Computed values

We ran DFT-PBE on a (101) slab of Ce2O2Te (cerium oxytelluride) [I4/mmm, no. 139] (3.9 Å film) (remark: doubtful) and found that its DOS near EF (about ±0.2 eV) is 3.527 states/eV per atom.

We ran PET-OMat-S (machine-learned potential) on neutral selenium on the tungsten site in TaWS2Se2 [P3m1, no. 156] (24-atom cell, from the pure elements) (remark: doubtful: it includes the strain energy of another functional's geometry) and found that its formation energy E_f is 4.87 eV.

We ran DFT-PBE on the (10-11) CaZn2Sb2 surface [P-3m1, no. 164] (3.5 Å film) and found that its calculated electronic band gap is 0.73 eV. In the lab, bulk CaZn2Sb2 (P-3m1) shows a band gap of 0.26 eV (polycrystal, thermal gap from the Seebeck maximum).

We ran EAM (force field) on the (11-20) NiCu3 surface [R-3m, no. 166] (4.9 Å film) and found that its E_surf is 2.44 J/m2.

When Cd2In2AlGaO8 [R3m] is calculated with DFT-PBEsol, the electron band mass is 0.18 mₑ.

When a sheet of Al2SeS [R3m] (3 layers) is calculated with PBE+D3(BJ), the cleavage energy Ecl is 0.30 J/m2.

We ran DFT-PBEsol on half-Heusler ScPtBi and found that its lattice constant a is 6.447 Å, its mass density is 11.13 g/cm^3, its average nearest-neighbor distance is 2.792 Å and its average distance from Sc to its 4 nearest neighbors is 2.792 Å.

When In2GaS4 [P3m1, no. 156] is calculated with r2SCAN+D3(BJ), the lattice constant a is 3.904 Å and the lattice parameter c is 12.63 Å.